First-principles data

According to DFT (PBEsol), CaC₆ (R3̄m) has a mean atomic volume of 10.3 Å3/atom.
At the HSE06 hybrid DFT level, a (112̄0)-oriented KHS surface (R3m) (t_film = 12.3 Å) shows a film thickness measured between the outermost atomic centers of 11.03 angstrom and a shortest nearest-neighbor distance of 1.345 angstrom.
At the DFT-LDA level, a (010)-oriented Cu₂SiS₃ surface (Fdd2) (t_film = 11.0 Å) (remark: doubtful: the result may owe much to the strain of another method's geometry) shows a calculated minimum direct band gap of 1.348 eV. In experiments on bulk Cu2SiS3 (Cc), the band gap is 2.56 eV (powder).
According to revM06, the Te(Br) defect (2-fold site) in Rb₂NaScBr₆ (I4/m) (1 of 30 replaced) has a calculated electronic gap between occupied and empty levels of 2.920 eV, a net magnetic moment of the simulation cell (spin only) of 1 μ_B and a maximum site-projected spin moment of 0.599 μ_B.
At the r2SCAN meta-GGA level, the Sn(In) defect (site 1 of 3) in Ti₆TaIn₅ (Cmmm) (Sn doping level: 6.67%) shows a N(E) within ~0.4 eV of EF of 0.869 states/eV per atom.
At the HISS level, a 2D sheet of Bi₃InSb₂Te₉ shows a calculated largest eigenvalue gap in the neighborhood of the Fermi level of 1.265 eV and a calculated electronic gap between occupied and empty levels of 1.265 eV.
At the HSE06 hybrid DFT level, Cs₄Pd₂Te₃Se (Pm) shows a B0 of 22 GPa.
At the HSE06 hybrid DFT level, Pd2Cu3Ga8 (Cmmm) shows a calculated energy gap of 0.00 eV.